Simulation summary

Zn2SeTe(110) surface (space group No. 122), t_film = 10.4 Å | N12-SX | calculated minimum direct band gap: 2.669 eV; vs experiment: bulk ZnSe0.5Te0.5 (alloy, F-43m): band gap = 2.12 eV
Ba2Cu2O3, (100)-oriented film, thickness: approx. 13 Å, indexing: ordered cell | HSE06 | calculated minimum direct band gap: 3.376 eV
IrPTe(010) surface (space group No. 29), t_film = 6.1 Å | HSE06 | calculated minimum direct band gap: 1.601 eV
RbPtO6I (space group P312), (11-20) surface, 7.8 Å film | HSE06 | calculated minimum direct band gap: 2.152 eV
Na2HgSnSe4(100) surface (space group No. 82), t_film = 10.1 Å | AM05 | calculated minimum direct band gap: 1.785 eV
MgHgTe2(100) surface (space group No. 31), t_film = 4.6 Å | HSE06 | calculated minimum direct band gap: 2.678 eV
ZnBi2O4(010) surface (space group No. 12), t_film = 8.5 Å | HSE06 | calculated minimum direct band gap: 3.344 eV
Cs2TiClBr5(100) surface (space group No. 107), t_film = 11.2 Å | HSE06 | calculated minimum direct band gap: 2.685 eV
Cs2Li3I5(010) surface (space group No. 12), t_film = 4.7 Å | HSE03+SOC | calculated minimum direct band gap: 4.594 eV
InAl3As4 (space group P3m1), (11-20) surface, 6.1 Å film | N12-SX | calculated minimum direct band gap: 1.621 eV
SnPo(110) surface (space group No. 216), t_film = 10.2 Å | HSE06 | calculated minimum direct band gap: 1.231 eV
Ti2Te3(001) surface (space group No. 12), t_film = 17.3 Å | HSE06 | calculated minimum direct band gap: 0.446 eV
LiSrP(11-20) surface (space group No. 194), t_film = 8.7 Å | GW (G0W0@r2SCAN) | calculated minimum direct band gap: 2.064 eV
Li4ZnN2(11-20) surface (space group No. 166), t_film = 7.2 Å | HSE06 | calculated minimum direct band gap: 2.293 eV
InAlBP3(010) surface (space group No. 44), t_film = 3.7 Å | HSE06 | calculated minimum direct band gap: 1.716 eV
BaSrBiAt (space group No. 160) | sX-LDA | calculated minimum direct band gap: 1.037 eV | harmonic mean of the directional hole effective masses: 0.391 mₑ
WSb2S(010) surface (space group No. 12), t_film = 4.8 Å | PBEsol | calculated minimum direct band gap: 0.407 eV
tetragonal Na3SbS4 (space group P-421c), (001) surface, 10.8 Å film | LDA | calculated minimum direct band gap: 1.947 eV
AgHS (space group No. 39) | GW (G0W0@r2SCAN) | calculated minimum direct band gap: 3.560 eV
CsNaZnS2, (001)-oriented film, ~8 Å thick, indexed on the ordered crystal's axes, outermost S replaced by Te | PBEsol | calculated minimum direct band gap: 1.879 eV
Hg2Zn3SeTe4(11-20) surface (space group No. 160), t_film = 8.7 Å | HSE06 | calculated minimum direct band gap: 1.842 eV
scheelite-type LuPO4(001) surface, t_film = 5.5 Å | HSE06 | calculated minimum direct band gap: 6.410 eV; vs experiment: bulk LuPO4 (I41/amd): band gap = 8.27 eV (approximate value)
YWN3(010) surface (space group No. 40), t_film = 14.5 Å | optPBE-vdW | calculated minimum direct band gap: 1.888 eV
Ga2BN2P(100) surface (space group No. 44), t_film = 6.4 Å | HSE06 | calculated minimum direct band gap: 2.739 eV
CdHgZnS3(100) surface (space group No. 4), t_film = 12.0 Å | HSE06 | calculated minimum direct band gap: 2.358 eV
MgCu2SiSe4(100) surface (space group No. 121), t_film = 5.7 Å | HSE06 (remark: doubtful: the cells may differ in a second way, such as a distortion that only some of them made, so their differences needn't come from the stated change) | calculated minimum direct band gap: 3.453 eV
V2MoO6(101) surface (space group No. 136), t_film = 8.1 Å | WC (remark: doubtful: the gap is so narrow that the bands may be crossed or inverted) | calculated minimum direct band gap: 0.107 eV
MoSeTe (space group Pnnm), sheet, 3 layers | HSEsol | calculated minimum direct band gap: 1.499 eV
CsNa2Bi(10-11) surface (space group No. 164), t_film = 8.9 Å | HSE06 | calculated minimum direct band gap: 0.488 eV
Hg3Zn2Te5(11-20) surface (space group No. 160), t_film = 9.0 Å | r2SCAN | calculated minimum direct band gap: 1.304 eV
CdF2(110) surface (space group No. 136), t_film = 14.5 Å | r2SCAN+SOC | calculated minimum direct band gap: 3.096 eV; vs experiment: bulk CdF2 (Fm-3m): smallest direct gap = 8.4 eV
CsTl2NbTe4(100) surface (space group No. 121), t_film = 12.3 Å | PBEsol | calculated minimum direct band gap: 1.188 eV